DFT results

Ni on the Pt site (Ni_Pt) (next to 3 Co, 3 Cu and 6 Pt) in Cu3Pt2Co2 (#160) (25% Ni-doped) was studied in DFT-PBEsol, where its electronic DOS in a window of about ±0.4 eV centered on the Fermi energy equals 0.893 states/eV per atom, its spin polarization around the Fermi energy equals -57.54 %, its total spin magnetic moment of the cell equals 7.337 Bohr magnetons and its maximum local spin moment equals 1.741 Bohr magnetons. Within DFT-r2SCAN, Pt substituting for Ni in Ni3Si (P63/mmc) (1 in 18) is found to have an electronic DOS in a window of about ±0.4 eV centered on the Fermi energy of 0.755 states/eV per atom. SnTaHfS6 (#156) was studied in r²SCAN+rVV10, where its electronic DOS in a window of about ±0.4 eV centered on the Fermi energy equals 0.229 states/eV per atom. Ti substituting for Zr (site 1 of 2) in ZrCo3B2 (R-3m) (1 in 6) was studied in DFT (LDA), where its electronic DOS in a window of about ±0.4 eV centered on the Fermi energy equals 0.589 states/eV per atom. A neutral native Co interstitial (Co_i) in Co4Ba3Ge4 (#217) (periodic cell with 33 atoms) was studied in HISS (remark: doubtful: a missing or small moment may come from starting with too little spin, or none), where its electronic DOS in a window of about ±0.4 eV centered on the Fermi energy equals 0.484 states/eV per atom. NiSbO2 (#20) was studied in DFT-r2SCAN, where its electronic DOS in a window of about ±0.4 eV centered on the Fermi energy equals 0.127 states/eV per atom, its spin polarization around the Fermi energy equals -65.68 % and its maximum local spin moment equals 1.050 Bohr magnetons. Sb on the As site (Sb_As) (8-fold site) in WAs2 (#12) (site fraction 1/24) was studied in DFT-r2SCAN, where its electronic DOS in a window of about ±0.4 eV centered on the Fermi energy equals 0.379 states/eV per atom. Nb on the Al site (Nb_Al) in A15 AlMo3 (12.5% Nb-doped) was studied in MS-PBEl, where its electronic DOS in a window of about ±0.4 eV centered on the Fermi energy equals 0.486 states/eV per atom. Within WC, Ga5InSr5 (#187) is found to have an electronic DOS in a window of about ±0.4 eV centered on the Fermi energy of 0.544 states/eV per atom. Within DFT-PBEsol, Li on the Si site (Li_Si) (next to 8 Mo and 2 Si) in Mo5Si3 (#15) (site fraction 1/12) is found to have an electronic DOS in a window of about ±0.4 eV centered on the Fermi energy of 0.615 states/eV per atom. A neutral Mo-on-Al antisite (site 5 of 5) in Mo2NiAl9 (P1) (36-atom cell) was studied in DFT (LDA), where its electronic DOS in a window of about ±0.4 eV centered on the Fermi energy equals 0.486 states/eV per atom. Within DFT-r2SCAN, Zn on the Pd site (Zn_Pd) (13-fold site) in AlAu2Pd3 (#65) (8.33% Zn-doped) is found to have an electronic DOS in a window of about ±0.4 eV centered on the Fermi energy of 0.280 states/eV per atom. Bi on the Ge site (Bi_Ge) in NiZrGe (#129) (site fraction 1/8) was studied in DFT (LDA), where its electronic DOS in a window of about ±0.4 eV centered on the Fermi energy equals 0.586 states/eV per atom. Mg on the Ti site (Mg_Ti) (11-fold site) in Ti6GeSi2 (#157) (site fraction 1/18) was studied in DFT-PBEsol, where its electronic DOS in a window of about ±0.4 eV centered on the Fermi energy equals 0.750 states/eV per atom. Within DFT-HSE06, a neutral native Sr interstitial (Sr_i) in Bi2InSr (#123) (periodic cell with 32 atoms) is found to have an electronic DOS in a window of about ±0.4 eV centered on the Fermi energy of 0.377 states/eV per atom. Hf5ScN6 (#12) was studied in DFT-PBEsol, where its electronic DOS in a window of about ±0.4 eV centered on the Fermi energy equals 0.292 states/eV per atom. Ag on the Au site (Ag_Au) (site 2 of 3) in Al3ZnAu4Sr2 (#115) (12.5% Ag-doped) was studied in MGGAC, where its electronic DOS in a window of about ±0.4 eV centered on the Fermi energy equals 0.490 states/eV per atom. Within DFT (LDA), Zr on the Hf site (Zr_Hf) in Pd3Hf (#221) (site fraction 1/8) (remark: doubtful: the average over energy may be far from the value at the Fermi level itself, and can even change the other way) is found to have an electronic DOS in a window of about ±0.4 eV centered on the Fermi energy of 0.650 states/eV per atom. Within DFT-PBEsol, triclinic WCuO4 (remark: not the ground state) is found to have an electronic DOS in a window of about ±0.4 eV centered on the Fermi energy of 0.209 states/eV per atom, a spin polarization around the Fermi energy of -23.65 % and a maximum local spin moment of 0.607 Bohr magnetons. As measured, it has an ordered moment of 0.67 μB (for Cu). Within DFT-PBEsol, Sn substituting for Ga in RuCoGaGe (F-43m) (1 in 8) is found to have an electronic DOS in a window of about ±0.4 eV centered on the Fermi energy of 0.535 states/eV per atom. Mg3PtPd2 (P4/mmm) was studied in DFT-PBEsol, where its electronic DOS in a window of about ±0.4 eV centered on the Fermi energy equals 0.256 states/eV per atom. Li on the Ti site (Li_Ti) in C54 TiSi2 (#70) (8.33% Li-doped) was studied in DFT-PBEsol, where its electronic DOS in a window of about ±0.4 eV centered on the Fermi energy equals 0.389 states/eV per atom. Neutral antisite Sn on the Ge sublattice (Sn_Ge) (next to 1 Si and 3 Sn) in SnSi2Ge3 (#4) (periodic cell with 24 atoms) was studied in v2-sregTM, where its electronic DOS in a window of about ±0.4 eV centered on the Fermi energy equals 0.120 states/eV per atom. Within DFT-PBEsol, a neutral N vacancy (V_N) (site 3 of 6) in Nb3TaHf2N6 (#156) (periodic cell with 48 atoms) is found to have an electronic DOS in a window of about ±0.4 eV centered on the Fermi energy of 0.295 states/eV per atom.